DFT results

the Y-Ag compound YAg$_{2}$ in I4/mmm was studied in optB88-vdW, where its mean density of states in a window of roughly ±0.2 eV centred on E$_{F}$ equals 0.432 states/eV per atom and its mean Fermi velocity ⟨v$_{F}$⟩ equals 5.668 10⁵ m/s.
the V-Ru compound V$_{3}$Ru in Immm was studied in MS-PBEl, where its mean density of states in a window of roughly ±0.2 eV centred on E$_{F}$ equals 0.623 states/eV per atom and its mean Fermi velocity ⟨v$_{F}$⟩ equals 4.433 10⁵ m/s.
the Nb-Mo-Pt-Ag compound NbMo$_{5}$PtAg in Pmm2 was studied in AM05, where its mean density of states in a window of roughly ±0.2 eV centred on E$_{F}$ equals 1.089 states/eV per atom.
Within OFR2, aluminum boride (Al$_{2}$B) in R$\bar{3}$m is found to have a mean density of states in a window of roughly ±0.2 eV centred on E$_{F}$ of 0.267 states/eV per atom.
silver indium sulfide (AgInS$_{2}$) in P3m1 was studied in r²SCAN, where its mean density of states in a window of roughly ±0.2 eV centred on E$_{F}$ equals 0.140 states/eV per atom.
Ru2NiAl3 in P-3m1 (at 5 GPa) was studied in r²SCAN, where its mean density of states in a window of roughly ±0.2 eV centred on E$_{F}$ equals 0.211 states/eV per atom.
the Ba-Ir-Cu compound BaIr$_{2}$Cu in R3m was studied in PBEsol, where its mean density of states in a window of roughly ±0.2 eV centred on E$_{F}$ equals 1.046 states/eV per atom and its mean Fermi velocity ⟨v$_{F}$⟩ equals 2.493 10⁵ m/s.
Pt4Si3Ge in Pm was studied in r²SCAN+rVV10, where its mean density of states in a window of roughly ±0.2 eV centred on E$_{F}$ equals 0.218 states/eV per atom.
Within r²SCAN, CrB-type ScSi is found to have a mean density of states in a window of roughly ±0.2 eV centred on E$_{F}$ of 0.482 states/eV per atom and a mean Fermi velocity ⟨v$_{F}$⟩ of 4.524 10⁵ m/s.
Within LDA, Ge2Sn in I-4m2 is found to have a mean density of states in a window of roughly ±0.2 eV centred on E$_{F}$ of 0.078 states/eV per atom.
1T-TaSe$_{2}$ (+0.8% axial strain in the [11$\bar{2}$0] direction) was studied in r²SCAN+D3(BJ), where its mean density of states in a window of roughly ±0.2 eV centred on E$_{F}$ equals 0.525 states/eV per atom, its mean Fermi velocity ⟨v$_{F}$⟩ equals 5.174 10⁵ m/s, its strain energy equals 0.655 meV atom⁻¹ and its uniaxial tensile stress (negative in compression) equals 1.061 GPa.
L21 SnCo$_{2}$Sc was studied in v2-sregTM, where its mean density of states in a window of roughly ±0.2 eV centred on E$_{F}$ equals 0.357 states/eV per atom, its mean Fermi velocity ⟨v$_{F}$⟩ equals 4.557 10⁵ m/s, its spin polarisation of the electronic states near the Fermi level equals 71.93 % and its maximum local spin moment equals 0.723 Bohr magnetons. In the lab, SnCo2Sc (Fm-3m) shows an ordered moment of 0.55 μB (for Co, magnetization at 5 K).
the Ba-Sr-Ga compound Ba$_{2}$SrGa$_{2}$ in P$\bar{3}$m1 was studied in r²SCAN, where its mean density of states in a window of roughly ±0.2 eV centred on E$_{F}$ equals 0.647 states/eV per atom, its direction-averaged Drude plasma frequency equals 1.919 eV, its free-carrier plasma energy in the ab plane equals 2.041 eV, its ħω_p,c equals 1.648 eV, its ρ × λ (directional average) equals 51.74 10⁻¹⁶ Ω m² and its product of resistivity and electron mean free path in the ab plane equals 46.02 10⁻¹⁶ Ω m².
the Co-Ni-Sn compound CoNiSn$_{2}$ in P$\bar{3}$m1 was studied in HSE03+SOC, where its mean density of states in a window of roughly ±0.2 eV centred on E$_{F}$ equals 0.462 states/eV per atom and its mean Fermi velocity ⟨v$_{F}$⟩ equals 7.546 10⁵ m/s.
Cr3N2 in R-3m (-1.6% uniaxial strain along [1-100]) was studied in PBEsol, where its mean density of states in a window of roughly ±0.2 eV centred on E$_{F}$ equals 0.728 states/eV per atom, its strain energy equals 3.498 meV atom⁻¹ and its uniaxial tensile stress (negative in compression) equals -8.523 GPa.
lutetium copper germanide (LuCuGe) in P6$_{3}$/mmc was studied in HSE06, where its mean density of states in a window of roughly ±0.2 eV centred on E$_{F}$ equals 0.174 states/eV per atom.
In$_{2}$Ga$_{3}$N$_{4}$Sb in Imm2 was studied in LDA, where its mean density of states in a window of roughly ±0.2 eV centred on E$_{F}$ equals 0.140 states/eV per atom.
Within r²SCAN+SOC, RuNb$_{3}$CN$_{3}$ in Pm (using the Mo$_{3}$RuCN$_{3}$ cell parameters) is found to have a mean density of states in a window of roughly ±0.2 eV centred on E$_{F}$ of 0.310 states/eV per atom.
ZrHfSe$_{2}$Te$_{2}$ in C2/m (biaxial ε$_{∥}$ = -2.4%, (100) plane) was studied in r²SCAN+rVV10, where its mean density of states in a window of roughly ±0.2 eV centred on E$_{F}$ equals 0.142 states/eV per atom, its strain energy equals 11.48 meV atom⁻¹ and its average in-plane stress (σ$_{xx}$ + σ$_{yy}$)/2 (tensile > 0) equals -2.713 GPa.
Zr3HfZn4 in P4/mmm was studied in r²SCAN, where its mean density of states in a window of roughly ±0.2 eV centred on E$_{F}$ equals 0.246 states/eV per atom.
ruthenium tungsten phosphide (RuWP$_{2}$) in P6$_{3}$/mmc was studied in SOGGA, where its mean density of states in a window of roughly ±0.2 eV centred on E$_{F}$ equals 0.472 states/eV per atom.
L12 Pd$_{3}$Ti (+2% biaxial strain parallel to (001), zero out-of-plane strain) was studied in PBEsol, where its mean density of states in a window of roughly ±0.2 eV centred on E$_{F}$ equals 0.625 states/eV per atom, its mean Fermi velocity ⟨v$_{F}$⟩ equals 1.936 10⁵ m/s, its strain energy equals 15.61 meV atom⁻¹ and its average in-plane stress (σ$_{xx}$ + σ$_{yy}$)/2 (tensile > 0) equals 8.219 GPa.
Within PBEsol, the Co-Pt compound Co$_{4}$Pt in Immm (using the Co$_{4}$Ni cell parameters) is found to have a mean density of states in a window of roughly ±0.2 eV centred on E$_{F}$ of 1.021 states/eV per atom, a spin polarisation of the electronic states near the Fermi level of -51.75 % and a maximum local spin moment of 1.641 Bohr magnetons.
the Nb-Ga compound NbGa in Cmcm (biaxial ε$_{∥}$ = -1%, (010) plane) was studied in HSEsol (remark: doubtful: the average over energy may be far from the value at the Fermi level itself, and can even change the other way), where its mean density of states in a window of roughly ±0.2 eV centred on E$_{F}$ equals 0.187 states/eV per atom.